- IrAg (space group P-6m2): SCAN V/N 15.2 Å^3/atom
- PbMgSSe (space group R3m), at 2 GPa: HSE06@PBE (remark: doubtful: the step to a band edge, which was taken from another method's bands, may not hold here) calculated bandgap 2.34 eV
- rock-salt AgCl, +3% (110) biaxial strain: GGA-PBEsol ε_s 15.0; vs expt.: unstrained AgCl (Fm-3m): static permittivity 11.2 (293 K, at 10 kHz)
- ZrNiCu (space group P-62m), uniaxially strained by +1.5% along [1-100]: r²SCAN V/N 14.8 Å^3/atom
- AgIn5S8 (space group F-43m), +2% biaxial strain in the (001) plane: PW91 total energy per atom referenced to zero strain 2.515 meV per atom, ⟨σ_∥⟩ (tension positive) 0.828 GPa
- In2GaSb3 (space group P3m1), +3% biaxial strain parallel to (0001), zero out-of-plane strain: GGA-PBEsol (remark: doubtful) DOS within ~0.2 eV of E_F 0.047 states/eV per atom, total energy per atom referenced to zero strain 17.91 meV per atom
- NiAl (space group Pnma): GGA-PBE DOS within ~0.2 eV of E_F 0.384 states/eV per atom
- Ag2ZnIn2S5 (space group P3m1), +1.5% (0001) biaxial strain: PBE+D3(BJ) DOS within ~0.4 eV of E_F 0.321 states/eV per atom, total energy per atom referenced to zero strain 2.487 meV per atom, ⟨σ_∥⟩ (tension positive) 1.072 GPa
- DyFeCo4 (space group P-6m2), +1% (0001) biaxial strain: GGA-PBEsol net magnetization 2.12 μ_B/atom
- TaNb2C3 (space group Amm2): GGA-PBEsol theoretical density 9.831 g/cm3, mean nearest-neighbour distance 2.253 angstrom, length of lattice vector a 2.858 angstrom, b-axis lattice constant 3.026 angstrom, length of lattice vector c 15.73 angstrom, average distance from the C site to its 6 nearest neighbors 2.257 angstrom
- RbIF2 (space group R-3m): PBE+D3(BJ) calculated bandgap 2.40 eV
- ordered Ga0.8Al0.2P0.8As0.2 (space group R3m): GGA-PBEsol ΔE_f -0.41 eV per atom
- In3NSb2 (space group P3m1): optB88-vdW V/N 29.5 Å^3/atom
- norsethite BaMgC2O6 (space group R-3m), R-3m symmetry prior to optimization: GGA-PBE V/N 12.6 Å^3/atom; vs expt.: volume 12.21 Å³/atom (diffraction)
- BiSbSe3, 2D form, biaxial in-plane strain ε = -2%: r²SCAN calculated smallest direct gap 1.345 eV
- rock-salt BaSe (space group Fm-3m): AM05 hole eff. mass (directional harmonic avg.) 0.476 mₑ
- SiGe (space group Pmma), -3% biaxial strain in the (010) plane, other dimensions held: Tersoff (force field) (remark: without LO-TO splitting) highest Γ-point phonon frequency 565 cm-1; vs expt.: Si0.5Ge0.5 (diamond-type random alloy, Fd-3m): highest zone-centre phonon 490 cm⁻¹ (film, 300 K, Raman scattering)
- Tl2AuCuO2 (space group C2/m): PBE+U+D4 (remark: doubtful: it relaxed to a cell whose proportions differ from the given one's by over 8%) lowest zone-center optical phonon frequency (negative if imaginary) 40.62 cm-1
- TaSTe (space group P-6m2): PBE+D3(BJ) V/N 21.4 Å^3/atom
- ordered GaTe0.5Se0.25S0.25 (space group P3m1): PBE+D3(BJ) second-order elastic constant C33 38.06 GPa, second-order elastic constant C44 9.83 GPa, ν_H 0.251
- Bi2SeTe2, sheet, -1% uniaxial strain in its plane, at right angles to a shortest lattice vector: r²SCAN (remark: doubtful: the k-points may have missed a band edge, or a crossing of bands) E_vac − E_VBM 6.15 eV
- Gd4IrIn (space group F-43m): PBE+U net magnetization 4.92 μ_B/atom
- ordered PbZr0.5Ti0.5O3 (space group P4mm): LDA+U (remark: doubtful: it includes the strain energy of another functional's geometry) relative energy E_rel (reference: Cm structure) -10.63 meV per atom
- Pb2FeCoO6 (space group Fm-3m), 4 GPa: PET-OMat-S (machine-learned potential) V/N 11.4 Å^3/atom
- Ti3MoSi3Ge (space group Pm): PET-MAD-S 1.6 (machine-learned potential) polycrystalline shear modulus in the Voigt-Reuss-Hill approximation 66.90 GPa, VRH-averaged elastic modulus E 172.6 GPa
- SnSi2O6 (space group C2): RPBE electron effective mass 0.61 mₑ
- W2MoO9 (space group Cmmm): WC (remark: doubtful: it includes the strain energy of another functional's geometry) ΔE_f -2.10 eV per atom
- ordered TiCl1.5Br1.5, 2D form: LDA lowest zone-center optical phonon frequency (negative if imaginary) -48.37 cm-1
- Pb2BrI3 (space group P3m1): BLYP+D3 hole eff. mass (directional harmonic avg.) 1.055 mₑ
- VRe2Sn (space group Ama2): GGA-PBE ΔE_f 0.25 eV per atom
- TiSiC2 (space group P3m1), +1% biaxial strain in the (0001) plane: r²SCAN (remark: without LO-TO splitting) highest Γ-point phonon frequency 835 cm-1
- PbZnSeTe (space group R3m), at the lattice parameters of PbCdSeTe: GGA-PBEsol mean nearest-neighbour distance 2.803 angstrom, average distance from the Zn site to its 6 nearest neighbors 2.908 angstrom